Measurements on unstrained LaCoGe (P4/nmm) find a volume of 20.60 Å³/atom (diffraction). rVV10 predicts that LaCoGe (No. 129) (-2.25% biaxial strain in the (001) plane) has a mean atomic volume of 20.7 Å³/atom. GGA-PBEsol predicts that SrCa₃Mg₄ (No. 123) has a mean atomic volume of 31.5 Å³/atom. GGA-PBEsol predicts that Nb₃W₆Ta₂Mo (No. 71) has a mean atomic volume of 16.3 Å³/atom. OFR2 gives VCrIr6 (P4/mmm) a mean atomic volume of 13.7 Å³/atom. GGA-PBEsol gives LaZnAl₂Ge (No. 107) a mean atomic volume of 19.5 Å³/atom. PET-MAD-S 1.6 (machine-learned potential) gives TiNbZn4 (F-43m) (-4.5% biaxial strain in the (001) plane) a mean atomic volume of 13.8 Å³/atom. HSE predicts that Rb₃PoF (No. 221) has a mean atomic volume of 35.6 Å³/atom. r²SCAN gives Ta₅CoRu₅Pt (No. 44) a mean atomic volume of 15.2 Å³/atom.